Benchmark for KNaSiF6 (Pnma)

Volume
- experiment: 13.94 Å³/atom (diffraction)
- calculated, DFT-r2SCAN: 13.45 Å³/atom
- calculated, r²SCAN+rVV10: 13.01 Å³/atom